Computed values

With optB88-vdW, we obtain for a 2D form of InGaSSe (P3m1) (3 ML) (remark: doubtful) an EA of 4.8 eV.
With r2SCAN meta-GGA, we obtain for ordered Sn0.25Ge0.5Si0.25 (I212121) a formation energy from the elements of 0.1 eV per atom.
Calculations on neodymium(II) oxide (Fm-3m) with SevenNet-l3i5 (machine-learned potential) yield a formation energy from the elements of -2.7 eV per atom. Measurements on it find a formation enthalpy of -574.3 kJ/mol (rocksalt, powder, high temperature oxide melt solution calorimetry).
With DFT (PBE), we obtain for Mg3SbAsP4 (P-43m) an atomic volume of 24 Å³ per atom.
With DFT (PBE), we obtain for Ba2SrPbHf4O12 (I4/mmm) a formation energy from the elements of -3.2 eV per atom.
With HSE03, we obtain for thortveitite-type Mg2As2O7 (C2/m) a calculated band gap of 4.8 eV.
With DFT (PBEsol), we obtain for the neutral point defect V_Mo in MoGaAs (Fmm2) ((110) biaxial strain ε = +0.8%, 27-atom cell, relative to the pure elements) an E_form of 1.9 eV.
With PET-MAD-S 1.6 (machine-learned potential), we obtain for AlGa3PBi2Sb (Cm) a transverse acoustic velocity vT in polycrystalline form of 2.244 km s⁻¹ and a Debye temperature from elastic constants of 244.3 K.